We ran MACE-MPA-0 (machine-learned potential) on Cu$_4$AlGa$_3$O$_8$ (P-3m1, no. 164) and found that its volume is 11 A^3/atom.
When TaSiC$_2$ (P3m1, no. 156) is calculated with GGA-PBE, the volume is 12 A^3/atom.
When Pb$_4$S$_2$SeTe (Pm, no. 6) is calculated with rev-vdW-DF2, the volume is 30 A^3/atom.
When EuGa$_4$ (I4/mmm, no. 139) ((001) in-plane biaxial strain of +4.5%) is calculated with GGA-PBE, the volume is 22 A^3/atom. Experiment gives unstrained EuGa4 (I4/mmm) a volume of 20.94 Å³/atom (diffraction).